[DFT (PBEsol)] HfO6Sr2Ti (P4/m), -1% strain applied along the [001] axis: volume = 12.6 Å³/atom
[DFT (PBEsol)] GaInSb2 (P3m1): energy of formation = -0.08 eV/atom
[PET-MAD-S 1.6 (machine-learned potential)] C2Hf4N3Ti (R3m), +0.75% strain applied along the [0001] axis: volume = 11.6 Å³/atom
[hybrid DFT (HSE06)] cubic perovskite KZnF3 (Pm-3m), -1.6% uniaxial strain along [001] (remark: doubtful: the step to a band edge, which was taken from another method's bands, may not hold here): calculated band gap = 5.98 eV
[DFT (LDA)] FeF3 (Pm-3m), +1.6% biaxial strain in the (001) plane, other dimensions held: calculated band gap = 0.00 eV
[LAK] Li2MnN2 (P-3m1): largest spin moment on one atom = 3.098 μB
[PBE+D2] Li2Si (R-3m): density of states within about 0.2 eV of the Fermi level = 0.182 states/eV per atom
[DFT (r2SCAN)] LiNbO2 (P63/mmc), +2% biaxial strain in the (0001) plane: calculated band gap = 1.72 eV
[DFT (PBEsol)] Mo6W (Fmmm), (001) plane strained biaxially by +2.25%: density of states within about 0.2 eV of the Fermi level = 0.576 states/eV per atom, energy relative to the unstrained cell = 20.85 meV/atom, mean in-plane stress, positive in tension = 9.547 GPa
[DFT (PBE)] TlSe-type GaInSe2 (I4/mcm): volume = 26.7 Å³/atom
[PET-MAD-S 1.6 (machine-learned potential)] CuAlO2 (copper(I) aluminate) (P4/mmm), at p = 12 GPa: volume = 9.5 Å³/atom; vs measured: CuAlO2 (R-3m) at ambient pressure: volume 10.04 Å³/atom (diffraction)
[DFT (PBEsol)] Ni3Pd3Sn2 (Pmm2): density of states within about 0.2 eV of the Fermi level = 0.551 states/eV per atom
[DFT (PBEsol)] Ni3O4 spinel: volume = 9.2 Å³/atom
[rSCAN] Al2GaN4Sc (P3m1): hole mass (harmonic mean over directions) = 0.752 m_e
[DFT (PBE)] SrSnO3 (strontium stannate) (P63mc): energy of formation = -2.01 eV/atom
[vdW-DF-cx] GeO4Si (P321) (remark: doubtful): hole mass (harmonic mean over directions) = 2.093 m_e